formula	space group	system	functional	remark	volume [Å³ per atom]	observed
C5H9NO3S	P1	external pressure of 3 GPa	rVV10	-	8	C5H9NO3S (P1) at ambient pressure: volume = 9.70 Å³/atom (298 K, diffraction)
Ni2RuTaO6	R3	-	r2SCAN meta-GGA	-	10	-
Sc4BiS3	I4/mmm	ε_[110] = -2%, uniaxial	PET-OMAD-S (machine-learned potential)	-	19	-
Ti3MoRu3Co	P4mm	+3% biaxial strain in the (100) plane	CHGNet 0.3.0 (machine-learned potential)	-	15	-
Sn5Ge2Si3	R3m	-	DFT (PBEsol)	-	28	-
γ-Nb4N3	I4/mmm	+0.75% uniaxial strain along [110]	PET-OMat-S (machine-learned potential)	-	12	-
stannite-type Cu2CdSiTe4	-	-2.4% equibiaxial strain in (110)	HSE06 hybrid DFT	-	27	-
BaAuZn2Ga	I4mm	-	MACE-MPA-0 (machine-learned potential)	-	23	-
Fe3Ni5	R-3m	external pressure of 5 GPa	r2SCAN meta-GGA	-	11	-
NbCo3	I4/mmm	at 6 GPa	DFT (PBEsol)	-	11	-
PdCo2PtGe2	Amm2	external pressure of 4.5 GPa	r2SCAN meta-GGA	-	14	-
YRu3B2	P6/mmm	-	BEEF-vdW	-	13	volume = 13.13 Å³/atom (diffraction)
Cu2AuSn4	R-3m	external pressure of 2.5 GPa	r2SCAN meta-GGA	-	21	-
Pb2ZnWO6	Fm-3m	-	r2SCAN+rVV10	-	13	-
Pb2FeTaO6	P4/mmm	-2.4% equibiaxial strain in (110)	r2SCAN meta-GGA	not the ground state	12	-
HfTi2Pd4Sb4	Ama2	-	DFT (PBEsol)	-	21	-